With DFT (r2SCAN), we obtain for the (11-21) facet of Pd6SiSb2 (P-62m) a surface energy of 0.9 J/m2.
Calculations on Zr3NbN4 (R-3m) with DFT (r2SCAN) yield a formation energy of -1.7 eV/atom.
With DFT (r2SCAN), we obtain for TaZn2Ga intermetallic (P4/mmm) a formation energy of -0.2 eV/atom.
Calculations on Pt3TeSe2 (P-3m1) with rev-vdW-DF2 yield a formation energy of -0.3 eV/atom.
Calculations on strontium lead telluride (SrPb4Te5) (I4/mmm) with HSE06, with r²SCAN's spin-orbit correction yield a calculated band gap in the photodiode of 0.54 eV.
Calculations on manganese(II) sulfide (MnS) (P63/mmc) with r²SCAN+U yield a largest atomic moment of 4.40 μB, a magnetisation of 0.00 T and a lead of parallel spins over the best other order of -127 meV per magnetic atom. Experimentally, MnS (α, Fm-3m) has an ordered moment of 5 μB (for Mn, 4.2 K).
Calculations on rhombohedral cesium lead fluoride with r²SCAN+rVV10 yield a net magnetic moment of 0.0 μB/atom.
With r²SCAN+rVV10, we obtain for the (130) facet of palladium dioxide (PdO2) (Pnma) a surface energy of 1.4 J/m2.
With hybrid DFT (HSE06), we obtain for AlTeI (Pbca) a net magnetic moment of 0.0 μB/atom.
Calculations on magnesium tin telluride (MgSn4Te5) (I4/m) (temperature: 600, bands: hse06, carriers: holes, doping: 19) with phonons at Γ and the response to a field (r²SCAN+rVV10) yield a static permittivity, as AMSET was given it of 522.0 and a polar phonon's effective energy of 16 meV.
With HSE06+D3, we obtain for lead(II) sulfide (PbS) (Pnma) a volume of 25 Å³/atom. In experiments on PbS (Fm-3m), the volume is 25.91 Å³/atom (150 K, diffraction).
Calculations on the (011) facet of potassium metavanadate (KVO3) (Pma2) with DFT (r2SCAN) yield a surface energy of 0.2 J/m2.